Calculated properties

## FeCoB2 (space group P21/m), +1.5% uniaxial strain parallel to [001]
revPBE results
net magnetization: 0.27 Bohr magnetons per atom

## TiGeSi2N4O2 (space group P1), +2% [010] uniaxial strain, lateral dimensions fixed
DFT (LDA) results
hole effective mass mh* harmonically averaged over directions: 2.162 m₀

## Ga5AlN6 (space group R3), -1.6% uniaxial strain along [0001]
HSE06@PBE results
theoretical minimum direct band gap: 3.381 eV

## AgAuF4 (space group I4/mcm)
PBE0@PBE results
theoretical minimum direct band gap: 3.874 eV

## HfZrSi2O8 (space group Cm)
DFT-PBEsol results
remark: without LO-TO splitting
highest phonon wavenumber at q = 0 (without LO–TO splitting): 935 1/cm
expt.: HfZrSi2O8 (alloy, I41/amd): highest zone-centre phonon 1014 cm⁻¹ (Raman spectroscopy)

## ordered Mg0.375Zn0.625O (space group P3m1), ε_biax = -1% in the (11-20) plane
DFT-PBEsol results
volume: 11.8 A^3/atom

## ordered Hf0.5Zr0.5Cl4 (space group P2)
HSE06@PBE results
theoretical minimum direct band gap: 5.245 eV

## Cd2GeSiO6 (space group R3)
DFT-PBE results
average electron effective mass: 0.22 m₀

## InAlSe3 (space group R-3)
DFT (r2SCAN) results
E_f: -0.78 eV/atom

## magnesium tin nitride (space group P3m1)
PET-OMat-S+D3(BJ) (machine-learned potential) results
E_f: -0.41 eV/atom

## YSc2N3 (space group C2/m), ε_biax = +1% in the (100) plane
DFT-PBE results
volume: 12.8 A^3/atom

## molybdenum diboride (space group P63/mmc)
DFT-PBE results
E_f: -0.44 eV/atom
expt.: MoB2 (phase not stated): formation enthalpy -23 kcal/mol, or -0.332 eV/atom (298 K)

## rutile SnO2 (space group P42/mnm)
hybrid DFT (HSE06) results
theoretical band gap: 2.27 eV
expt.: band gap 3.7 eV (rutile)

## Nb3TiN4 (space group P-6m2), -2% biaxial strain in the (0001) plane
PET-MAD-S 1.6 (machine-learned potential) results
strain energy per atom: 15.92 meV atom⁻¹
avg. in-plane stress (+ = tension): -12.46 GPa

## delta-gallium monoselenide (space group P63mc)
DFT (LDA) results
hole effective mass mh* harmonically averaged over directions: 0.206 m₀
expt.: GaSe (P63mc): hole mass 2.16 m_e (film, 1 layer, in the basal plane, room-temperature ARPES)

## Mn4CoGeC2 (space group Fmm2)
DFT-PBE results
a-axis lattice constant: 7.940 Å
unit-cell parameter b: 7.994 Å
unit cell dimension c: 9.814 Å

## trizinc divanadate (space group Cmce), ε_biax = +2.4% in the (100) plane
DFT (LDA) results
theoretical band gap: 2.67 eV
expt.: unstrained Zn3V2O8 (Cmce): band gap 2.96 eV (powder, UV-vis absorption edge with integrating sphere)

## Y6ScAlN8 (space group C2/m)
SevenNet-0 (machine-learned potential) results
volume: 13.6 A^3/atom

## GeBi2Sb2Te7 (space group P3m1)
rev-vdW-DF2 results
a-axis lattice constant: 4.346 Å
unit cell dimension c: 23.82 Å
volumetric mass density: 6.935 g/cm3
average nearest-neighbor distance: 3.055 Å
shortest center-to-vertex distance in the Te coordination polyhedron: 3.012 Å
first-shell Te bond distance (max.): 3.271 Å

## ordered Ge0.25Si0.75 (space group Pmn21), ε_biax = +1.5% in the (001) plane
GFN1-xTB (tight binding) results
strain energy per atom: 3.844 meV atom⁻¹
avg. in-plane stress (+ = tension): 1.780 GPa

## ordered MoS0.75Te1.25 (space group Cm)
r2SCAN+rVV10 results
shortest center-to-vertex distance in the Mo coordination polyhedron: 2.422 Å
first-shell Mo bond distance (max.): 2.740 Å

## ordered MgSe0.75Te0.25 (space group P3m1)
DFT (r2SCAN) results
remark: doubtful: it includes the strain energy of another functional's geometry
E_f: -1.35 eV/atom

## ordered Mg0.5Zn0.5O (space group P3m1), -0.8% uniaxial strain parallel to [0001]
PBE+D3 results
theoretical minimum direct band gap: 1.741 eV
expt.: Mg0.5Zn0.5O (alloy, P63mc): band gap 4.5 eV (film)

## CsRb2CoF6 (space group P-1)
PBE+U results
theoretical k-mesh bandgap (can be wider than the actual bandgap, values under 0.1 eV given as 0): 2.10 eV